| compound | space group | theory | volume [Å³ per atom] | lab value |
|---|---|---|---|---|
| Pb5MgTeSe3S2 | I4mm, #107 | DFT-PBEsol | 27.4 | - |
| RuIr3S8 | R-3, #148 | DFT-PBEsol | 15.0 | - |
| ordered CoAl0.75Ga1.25 | P-43m, #215 | DFT (r2SCAN) | 14.6 | - |
| SrYAgSSe2 | Cmcm, #63 | DFT (r2SCAN) | 24.6 | - |
| InMn2Rh3 | P4/mmm, #123 | DFT (r2SCAN) | 14.9 | - |
| Au4In3Sb | Cm, #8 | DFT-PBEsol | 21.1 | - |
| Mg3H4Si2O9 | P31m | SevenNet-l3i5+D3(BJ) (machine-learned potential) | 9.9 | volume = 9.94 Å³/atom (diffraction) |
| Y4Ga2O | I4/mmm, #139 | MACE-MPA-0 (machine-learned potential) | 23.2 | - |
| CoPdPt2Se6 | R-3, #148 | OFR2 | 19.8 | - |
| Pd4Ga3Sn | R3, #146 | MACE-MPA-0 (machine-learned potential) | 16.1 | - |
| Zr6NO2 | Pnnm, #58 | DFT (r2SCAN) | 16.0 | - |
| CuCdHgAlSe4 | I-4, #82 | TM | 24.7 | - |
| TaCuPt6 | P4/mmm, #123 | SevenNet-0 (machine-learned potential) | 15.5 | - |
| ZnGa2Se4 | Fd-3m | B3PW91 | 22.1 | - |
| Li2TlAsS4 | I-42m, #121 | hybrid DFT (HSE06) | 22.9 | - |
| Ti2AgAuZn4 | P4/mmm | DFT-PBEsol | 15.3 | - |